{"formula": "Hf2O8SiSn", "sg": "I-4m2", "xc": "MACE-MPA-0 (machine-learned potential)", "remark": "doubtful: the cell and its end members may not have kept one structure", "E_mix (ref. HfSiO4 and HfSnO4, both I41/amd) [meV atom⁻¹]": 23.45}
{"formula": "Al2InN5Sc2", "sg": "Imm2", "xc": "HSE06 hybrid DFT", "atomic volume [Å³/atom]": 13}
{"formula": "NiV", "sg": "P2_1/m", "case": "-0.8% axial strain in the [010] direction", "xc": "HSE12s", "theoretical energy gap [eV]": 0.0}
{"formula": "wurtzite MgSe", "sg": "P6_3mc", "xc": "mTASK", "theoretical energy gap [eV]": 5.8, "measured": "MgSe (zinc blende, F-43m): band gap = 4.05 eV (300 K)"}
{"formula": "In2Pd2Sc", "sg": "P-3m1", "xc": "PET-OMAD-S (machine-learned potential)", "single-crystal elastic constant C44 [GPa]": 36.98, "Poisson's ratio (Voigt–Reuss–Hill average)": 0.320, "longitudinal acoustic velocity (polycrystalline average) [km s⁻¹]": 4.384, "polycrystalline transverse sound velocity [km s⁻¹]": 2.255, "Debye temperature ΘD from the average sound velocity [K]": 279.2}
{"formula": "Pt3Ag2Cu", "sg": "P-3m1", "xc": "GGA-PBEsol", "single-crystal elastic constant C33 [GPa]": 306.7, "single-crystal elastic constant C44 [GPa]": 42.69, "Poisson's ratio (Voigt–Reuss–Hill average)": 0.351, "longitudinal acoustic velocity (polycrystalline average) [km s⁻¹]": 4.316, "polycrystalline transverse sound velocity [km s⁻¹]": 2.067, "Debye temperature ΘD from the average sound velocity [K]": 281.4}
{"formula": "Nb6PdRh", "sg": "Pm-3", "xc": "sX-LDA", "theoretical energy gap [eV]": 0.0}
{"formula": "Ir4P4TeS3", "sg": "R3", "xc": "r2SCAN+D3(BJ)-ATM", "reciprocal of the direction-averaged inverse hole effective mass [m_0]": 0.652, "maximum zone-centre vibrational frequency of the computational cell [cm⁻¹]": 453.7, "E_mix (ref. IrPTe and IrPS, both P213) [meV atom⁻¹]": 75.16}
{"formula": "Be3MgSe4", "sg": "P-43m", "xc": "HSE06 hybrid DFT", "theoretical energy gap [eV]": 3.7}
{"formula": "ordered Sn0.75Ge0.25O2", "sg": "P-4m2", "case": "at a pressure of 5 GPa", "xc": "r2SCAN meta-GGA", "min. optical phonon freq. at Γ (imag. as negative) [cm⁻¹]": 50.50, "average ε∞": 3.716, "long-wavelength refractive index n∞ averaged over polarisation directions": 1.928, "Δn (ne − no)": 0.021}
{"formula": "Hf4N", "sg": "Pm-3m", "case": "-0.75% uniaxial strain along [001]", "xc": "r2SCAN meta-GGA", "min. optical phonon freq. at Γ (imag. as negative) [cm⁻¹]": 106.7}
{"formula": "Sc2Se3", "sg": "Immm", "case": "-0.5% axial strain in the [010] direction", "xc": "PBEsol on HSE06 bands with spin–orbit coupling", "orientation-averaged electron mobility at 300 K [cm²/(V s)]": 88.56, "electron mobility parallel to the applied stress at 300 K [cm²/(V s)]": 39.15, "mean electron mobility transverse to the applied stress at 300 K [cm²/(V s)]": 113.3, "p-type carrier mobility at 300 K (orientational average) [cm²/(V s)]": 162.1, "hole mobility along the stress direction at 300 K [cm²/(V s)]": 144.2, "mean hole mobility transverse to the applied stress at 300 K [cm²/(V s)]": 171.0}
{"formula": "Ba3Bi2OSr", "sg": "Immm", "xc": "r2SCAN meta-GGA", "average electron effective mass [m_0]": 0.20}
{"formula": "Ba", "sg": "Im-3m", "case": "-3% biaxial strain in the (001) plane", "xc": "GGA-PBEsol", "electrical resistivity at 300 K [μΩ cm]": 33, "measured": "unstrained Ba (Im-3m): resistivity = 33.2 μΩ cm (polycrystal, 293 K, handbook value)"}
{"formula": "AsGaIn2N2", "sg": "P3m1", "case": "shear strain of +1.5% between the [1-100] and [11-20] directions", "xc": "HSE06 hybrid DFT", "density of states N(E) averaged over approximately EF ± 0.2 eV [states/eV per atom]": 0.061, "E_strained − E_unstrained [meV atom⁻¹]": 0.655, "shear stress τ [GPa]": 0.782}
{"formula": "In2TeS", "sg": "Pmn21", "case": "-1.2% uniaxial strain along [001]", "xc": "HSE06 hybrid DFT", "remark": "doubtful: the k-points may have missed a band edge, or a crossing of bands", "theoretical energy gap [eV]": 1.5}
{"formula": "Ag2NbTa2W", "sg": "Cmmm", "xc": "r2SCAN meta-GGA", "density of states N(E) averaged over approximately EF ± 0.2 eV [states/eV per atom]": 0.569, "intraband plasma frequency ωp (isotropic average) [eV]": 3.517, "product of resistivity and electron mean free path, averaged over directions [10⁻¹⁶ Ω m²]": 16.28}
{"formula": "MgSnZr4", "sg": "I422", "case": "cell parameters taken from Zr4AlSn", "xc": "GGA-PBEsol", "product of resistivity and electron mean free path along the c direction [10⁻¹⁶ Ω m²]": 13.78}
{"formula": "Ni4Pt", "sg": "I4/m", "case": "-4.5% axial strain in the [110] direction", "xc": "GGA-PBEsol", "atomic volume [Å³/atom]": 11}
{"formula": "MgCd4S5", "sg": "R3m", "case": "-1.2% biaxial strain in the (11-20) plane", "xc": "PBE0", "theoretical minimum direct band gap [eV]": 3.024, "E_strained − E_unstrained [meV atom⁻¹]": 2.076, "avg. in-plane stress (+ = tension) [GPa]": -1.108}
{"formula": "Pt2Cu2Al", "sg": "I4/mmm", "xc": "r2SCAN meta-GGA", "single-crystal elastic constant C33 [GPa]": 199.6, "single-crystal elastic constant C44 [GPa]": 104.3, "Poisson's ratio (Voigt–Reuss–Hill average)": 0.348, "longitudinal acoustic velocity (polycrystalline average) [km s⁻¹]": 4.581, "polycrystalline transverse sound velocity [km s⁻¹]": 2.211, "Debye temperature ΘD from the average sound velocity [K]": 312.2}
{"formula": "Cu3Ti", "sg": "Pmmn", "case": "-3% axial strain in the [010] direction", "xc": "r2SCAN meta-GGA", "min. optical phonon freq. at Γ (imag. as negative) [cm⁻¹]": 110.5}
{"formula": "Mg6Te5S", "sg": "Pm", "xc": "GGA-PBEsol", "atomic volume [Å³/atom]": 31}
{"formula": "Br6CaLaNa", "sg": "P3", "case": "-1.5% (11-20) biaxial strain", "xc": "HSE06+BSE", "remark": "doubtful", "lowest direct exciton binding energy [eV]": 0.904, "E_opt (first bright exciton) [eV]": 4.168, "589 nm refractive index with excitonic contributions included": 2.148}